First-principles data

When CsAgO2 [Cmcm, #63] is calculated with r2SCAN+rVV10 with independent particles and HSE06's gap, the IPA optical dielectric constant is 3.93, the Abbe number is 11.5, the spread of the absorption onset energy E_onset between polarisations is 0.20 eV, the theoretical maximum solar cell efficiency for a film 500 nm thick is 2.8 % and the optical absorption coefficient α at 589 nm is 0.00 per μm. We ran DFT-r2SCAN on LiBeP [P4/nmm, #129] (temperature: 600, doping: 20) and found that its electron conductivity effective mass m*_c (n = 10²⁰ cm⁻³, T = 600 K) is 0.38 m_0, its n-type Fermi surface complexity factor N_v*K* at 10²⁰ cm⁻³ and 600 K is 2.6, its maximum n-type power factor along the best axis at 600 K (τ = 10 fs) is 24.1 μW/(cm K²), its inertial (conductivity) effective mass at 600 K with 10²⁰ holes/cm³ is 0.44 m_0, its p-type Fermi surface complexity factor N_v*K* at 10²⁰ cm⁻³ and 600 K is 3.1 and its maximum p-type power factor along the best axis at 600 K (τ = 10 fs) is 28.5 μW/(cm K²). When CaMg3CdB [P-3m1, #164] is calculated with r2SCAN, for the best-conducting or the mean polarisation, the energy of the lowest-lying plasmon mode for the most conducting or the mean polarization is 11.94 eV. We ran r2SCAN+D4 on Lu2AgCuSe4 [Pmn21, #31] and found that its average volume per atom is 23 Å^3/atom. We ran DFT-HSE06 on Li(H2Se)(SeH) [C2/m] and found that its computed direct band gap is 4.30 eV. We ran DFT-r2SCAN on CuGaGe2P4 [P-42c, #112] and found that its magnetization M is 0.0 μB per atom. We ran r2SCAN+rVV10 on beta-ZrSi [Cmcm] and found that its average volume per atom is 18 Å^3/atom. As measured, it has a volume of 17.49 Å³/atom (diffraction). When calcium zirconium borate [R-3, #148] is calculated with DFT-r2SCAN, the DOS effective mass of electrons m_de is 4.41 m_0, the m*_e along the lightest axis is 1.86 m_0, the largest principal value of the conduction-band effective mass tensor is 3.41 m_0, the energy of the next band above the CBM at the same k-point, relative to the CBM is 0.49 eV, the DOS effective mass m_d* for holes is 5.09 m_0 and the hole effective mass in the lightest direction is 1.84 m_0. When CaLa3C6 [R3c, #161] is calculated with DFT-r2SCAN, the average volume per atom is 17 Å^3/atom. We ran r2SCAN+rVV10, for the best-conducting or the mean polarisation on Lu2Pt [Pnma, #62] and found that its energy of the lowest-lying plasmon mode for the most conducting or the mean polarization is 14.33 eV. When Ag2Se [Cmcm] is calculated with DFT-HSE06, the ΔH_f is -0.2 eV atom⁻¹. Experiment gives Ag2Se (P212121) a formation enthalpy of -9 kcal/mol (298 K). We ran r2SCAN+rVV10 on Cs2HgO2 [I4/mmm, #139] and found that its ΔH_f is -1.2 eV atom⁻¹.